Simulation summary

compound  symmetry  case  theory  V/N [Å³/atom]  measured
AgAlSnTe4 (silver aluminum tin telluride)  No. 82  -  r²SCAN+rVV10  33.0  -
Zr2Cu  I4/mmm  -  DFT (r2SCAN)  19.3  volume 19.33 Å³/atom (diffraction)
La2Pd5Cu5 intermetallic  No. 47  -  DFT (r2SCAN)  16.9  -
Hg7Cd8RuSe8S8  No. 1  -  r²SCAN+rVV10  26.3  -
BaGe2O5  No. 64  -  DFT (r2SCAN)  12.3  -
YBi16Mg7O48 (yttrium bismuth magnesium oxide)  No. 69  spin-restricted  r²SCANh  12.8  -
BaAg2MnV2O8  No. 147  -  r²SCAN+rVV10  13.6  volume 13.95 Å³/atom (diffraction)
Rb2NaYI6 (rubidium sodium yttrium iodide)  No. 225  -  r²SCAN+rVV10  43.9  -
chalcopyrite AgAlSe2  I-42d  -  r²SCANh  24.6  volume 23.83 Å³/atom (diffraction)
Al4C2SeS  No. 82  -  hybrid DFT (HSE06)  15.8  -
Cu4P3Se4  P-1  -  DFT (r2SCAN)  20.1  -
TmMoO4  P2/c  no spin  DFT (r2SCAN)  11.6  -
Ho2Ni3Ir intermetallic  No. 166  -  DFT (r2SCAN)  15.4  -
NbSi  Cmcm  -  DFT (r2SCAN)  15.3  -
Pt2Bi3Te  P-3m1  -  r²SCAN+D4  26.6  -
Ga2Sb2Te5  No. 164  -  rev-vdW-DF2  32.3  -